Computed values

LaBiAl₂O₆ in I4̄2m, -0.5% uniaxial strain parallel to [001]; SevenNet-0 (machine-learned potential); cell volume per atom: 11.0 A^3/atom
VSiC₂ in P3m1; SevenNet-0 (machine-learned potential); cell volume per atom: 10.7 A^3/atom
thiospinel CuTi₂S₄, -2% (001) biaxial strain; r2SCAN; cell volume per atom: 17.4 A^3/atom; vs experimental value: unstrained CuTi2S4 (Fd-3m): volume 17.89 Å³/atom (293 K, diffraction)
Cs6O2BrI in P4/mmm; PBE; cell volume per atom: 41.7 A^3/atom
TlReS4 in I41/amd; PBE; cell volume per atom: 31.5 A^3/atom
K₃RbNa₄Te₄ in P4̄3m; PET-OMat-S (machine-learned potential); cell volume per atom: 41.1 A^3/atom
AlB₅As₆ in Amm2, at 0.5 GPa; GFN1-xTB (tight binding); cell volume per atom: 17.1 A^3/atom
CsNdO2 in I41/amd; MACE-MPA-0 (machine-learned potential); cell volume per atom: 20.9 A^3/atom; vs experimental value: CsNdO2 (P63/mmc): volume 20.03 Å³/atom (diffraction)
fluorite-type SiO2 in Fm-3m; rev-vdW-DF2; cell volume per atom: 8.0 A^3/atom; vs experimental value: SiO2 (P3221): volume 12.56 Å³/atom (diffraction)
4H-SiC in P63mc; r2SCAN; cell volume per atom: 10.3 A^3/atom; vs experimental value: SiC (R3m): volume 10.35 Å³/atom (diffraction)
MnSe in I4̄m2, -1% (110) biaxial strain; MACE-MPA-0 (machine-learned potential); cell volume per atom: 26.6 A^3/atom; vs experimental value: unstrained MnSe (P63mc): volume 24.70 Å³/atom (diffraction)
Si₃GeSn₂ in I4̄m2, at 2 GPa; PBEsol; cell volume per atom: 24.3 A^3/atom
TeSe₃ in P4/mmm, +1.6% uniaxial strain parallel to [001]; PET-OMAD-S (machine-learned potential); cell volume per atom: 24.2 A^3/atom
ordered InP₀.₅As₀.₅ in R3m, -1.2% (112̄0) biaxial strain; MACE-MPA-0 (machine-learned potential); cell volume per atom: 27.7 A^3/atom
Ti₃Se₂O₄ in C2; WC; cell volume per atom: 24.4 A^3/atom
BaCaNI in Pmm2, at 4 GPa; PBEsol; cell volume per atom: 29.1 A^3/atom
Li2SrSnS4 in I-42m, +2.4% uniaxial strain along [100]; CHGNet 0.3.0 (machine-learned potential); cell volume per atom: 22.7 A^3/atom; vs experimental value: unstrained Li2SrSnS4 (I-42m): volume 21.94 Å³/atom (296 K, diffraction)
TbAs in Fm3̄m, -2.25% (001) biaxial strain; PBEsol; cell volume per atom: 22.9 A^3/atom; vs experimental value: unstrained TbAs (Fm-3m): volume 24.69 Å³/atom (diffraction)
YSbTe₄ in P6̄m2; LDA; cell volume per atom: 31.6 A^3/atom
BiGaO₃ in R3c; PBEsol; cell volume per atom: 12.1 A^3/atom
Nb₃ZrCN₃ in Pm; PBEsol; cell volume per atom: 10.9 A^3/atom
Bi2Te3 in R-3m, -1.5% biaxial strain in the (0001) plane; LDA; cell volume per atom: 32.7 A^3/atom; vs experimental value: unstrained Bi2Te3 (R-3m): volume 33.95 Å³/atom (diffraction)
TaWCN in Pmm2, -1% (001) biaxial strain; MACE-MPA-0 (machine-learned potential); cell volume per atom: 10.4 A^3/atom
SbBN₂ in R3m, -2.4% (0001) biaxial strain; LDA; cell volume per atom: 10.1 A^3/atom
Ge2Ga2Te5 in P-3m1; rev-vdW-DF2; cell volume per atom: 27.1 A^3/atom
Ag₆SbBi in P6̄m2; PET-MAD-S 1.6 (machine-learned potential); cell volume per atom: 21.8 A^3/atom
Co₃NiSi₄ in R3, at 1.5 GPa; LDA; cell volume per atom: 10.3 A^3/atom
KCsClI in P4/mmm; PBEsol; cell volume per atom: 45.3 A^3/atom
fluorite-type CoSi₂ in Fm3̄m; r2SCAN; cell volume per atom: 12.5 A^3/atom; vs experimental value: volume 12.87 Å³/atom (diffraction)
Mo₂Si₅C₇ in R3m, +2% (0001) biaxial strain; PBEsol; cell volume per atom: 11.3 A^3/atom
Sn₃S₄Se₂ in P3m1; PBE+D3(BJ); cell volume per atom: 23.4 A^3/atom
AgCu₂Sn in P3m1; PW91; cell volume per atom: 16.5 A^3/atom